Calculations on rhombohedral Co<sub>3</sub>PdNi<sub>3</sub> (#146) with LAK yield a density of states within about 0.2 eV of the Fermi energy of 0.836 states/eV per atom, a DOS spin polarization near E<sub>F</sub> of -71.82 % and a maximum local spin moment of 2.014 μ_B.
Calculations on orthorhombic NbRh (#51) (uniaxial strain ∥ [010]: -2%) with SCAN yield a density of states within about 0.2 eV of the Fermi energy of 0.844 states/eV per atom and a Fermi velocity averaged over the Fermi surface of 4.479 10⁵ m/s.
Calculations on rhombohedral FePt (#166) with AM05 yield a density of states within about 0.2 eV of the Fermi energy of 0.768 states/eV per atom, a Fermi velocity averaged over the Fermi surface of 4.405 10⁵ m/s, a DOS spin polarization near E<sub>F</sub> of -50.37 % and a maximum local spin moment of 2.828 μ_B. Measurements on FePt (chemically ordered) find an ordered moment of 2.8 μB (for Fe, neutron diffraction).
With revPBE, we obtain for B1 TiC a density of states within about 0.2 eV of the Fermi energy of 0.151 states/eV per atom, a Fermi velocity averaged over the Fermi surface of 5.671 10⁵ m/s, a Hill shear modulus of 173.3 GPa, a VRH Young's modulus of 420.3 GPa, an elastic stiffness constant C<sub>11</sub> of 494.4 GPa and an elastic stiffness constant C<sub>12</sub> of 118.0 GPa. As measured, it has a shear modulus of 186 GPa (single crystal, 298 K), a Young's modulus of 440 GPa, a C11 of 514.5 GPa and a C12 of 113 GPa.
With PBEsol, we obtain for trigonal SrNbSbS<sub>6</sub> (#149) (uniaxial strain ∥ [0001]: -3%) (remark: doubtful) a density of states within about 0.2 eV of the Fermi energy of 0.170 states/eV per atom.
Calculations on rhombohedral GeGa<sub>2</sub>S<sub>4</sub> (#166) with rev-vdW-DF2 yield a density of states within about 0.2 eV of the Fermi energy of 0.144 states/eV per atom.
Calculations on orthorhombic ZrWGeSi<sub>3</sub> (#38) with LDA yield a density of states within about 0.2 eV of the Fermi energy of 0.351 states/eV per atom.
Calculations on tetragonal BaSrMo<sub>2</sub>O<sub>6</sub> (#123) with r2SCAN (remark: doubtful) yield a density of states within about 0.2 eV of the Fermi energy of 0.352 states/eV per atom.
Calculations on cubic Ga<sub>4</sub>AsSb<sub>3</sub> (#215) with LDA+SOC (remark: doubtful) yield a density of states within about 0.2 eV of the Fermi energy of 0.031 states/eV per atom.
Calculations on PtGe3Se3Te (P4/mmm) (+1% uniaxial strain along [110]) with LDA (remark: doubtful) yield a density of states within about 0.2 eV of the Fermi energy of 0.256 states/eV per atom.
Calculations on rhombohedral Zn<sub>2</sub>SeTe (#166) with PW91 yield a density of states within about 0.2 eV of the Fermi energy of 0.327 states/eV per atom and a Fermi velocity averaged over the Fermi surface of 5.868 10⁵ m/s.
With PW91, we obtain for cubic NiCuAl (#216) a density of states within about 0.2 eV of the Fermi energy of 0.503 states/eV per atom and a Fermi velocity averaged over the Fermi surface of 6.904 10⁵ m/s.
With LDA, we obtain for cubic NaSn<sub>3</sub> (#221) (uniaxial strain ∥ [001]: +1.2%) a density of states within about 0.2 eV of the Fermi energy of 0.410 states/eV per atom, an energy relative to the unstrained structure of 0.449 meV atom⁻¹ and a stress along the uniaxial loading direction (positive for tension) of 0.362 GPa.
With MS2, we obtain for cubic Ag<sub>3</sub>Pt (#221) (biaxial ε<sub>∥</sub> = +1.5%, (001) plane) (remark: doubtful) a density of states within about 0.2 eV of the Fermi energy of 0.287 states/eV per atom.
Calculations on GdPtHgCd (F-43m) (+1.6% uniaxial strain along [111]) with PBE yield a density of states within about 0.2 eV of the Fermi energy of 0.609 states/eV per atom, a Fermi velocity averaged over the Fermi surface of 6.436 10⁵ m/s, a DOS spin polarization near E<sub>F</sub> of -2.67 %, a maximum local spin moment of 6.969 μ_B, an energy relative to the unstrained structure of 0.701 meV atom⁻¹ and a stress along the uniaxial loading direction (positive for tension) of 0.683 GPa.
With PBE, we obtain for orthorhombic MgPd<sub>3</sub> (#65) (-3.6% [001] uniaxial strain, lateral dimensions fixed) (remark: doubtful: the average over energy may be far from the value at the Fermi level itself, and can even change the other way) a density of states within about 0.2 eV of the Fermi energy of 0.682 states/eV per atom and a Fermi velocity averaged over the Fermi surface of 4.198 10⁵ m/s.
With WC, we obtain for Zr2AgCu3 (P3m1) (on the lattice of Ti2AgCu3) a density of states within about 0.2 eV of the Fermi energy of 0.524 states/eV per atom.
With r2SCAN, we obtain for Cu2AsBr (P3m1) (+3% uniaxial strain along [11-20], other dimensions held) a density of states within about 0.2 eV of the Fermi energy of 0.324 states/eV per atom and a Fermi velocity averaged over the Fermi surface of 5.422 10⁵ m/s.
Calculations on tetragonal ZrTaPtZn (#99) with r2SCAN yield a density of states within about 0.2 eV of the Fermi energy of 0.850 states/eV per atom and a Fermi velocity averaged over the Fermi surface of 4.113 10⁵ m/s.
With r2SCAN, we obtain for monoclinic MnNbSi<sub>2</sub> (#4) (uniaxial strain ∥ [010]: +1.6%) a density of states within about 0.2 eV of the Fermi energy of 0.445 states/eV per atom, a DOS spin polarization near E<sub>F</sub> of 11.51 % and a maximum local spin moment of 2.494 μ_B.
With PBEsol, we obtain for tetragonal CoNiZnSn (#99) (biaxial ε<sub>∥</sub> = +2.4%, (001) plane) a density of states within about 0.2 eV of the Fermi energy of 0.616 states/eV per atom, a DOS spin polarization near E<sub>F</sub> of 4.62 % and a maximum local spin moment of 0.625 μ_B.
With r²SCAN+D3(BJ), we obtain for 1T-TiSe<sub>2</sub> (#164) (at a pressure of 3 GPa) a density of states within about 0.2 eV of the Fermi energy of 0.251 states/eV per atom and a Fermi velocity averaged over the Fermi surface of 3.711 10⁵ m/s.
Calculations on TiWN2 (R-3m) (at 3 GPa) with PBEsol yield a density of states within about 0.2 eV of the Fermi energy of 0.509 states/eV per atom and a Fermi velocity averaged over the Fermi surface of 6.179 10⁵ m/s.
Calculations on monoclinic FeNbTe<sub>4</sub> (#10) (at a pressure of 3 GPa) with r²SCAN+rVV10 yield a density of states within about 0.2 eV of the Fermi energy of 0.600 states/eV per atom, a DOS spin polarization near E<sub>F</sub> of 2.91 % and a maximum local spin moment of 2.350 μ_B.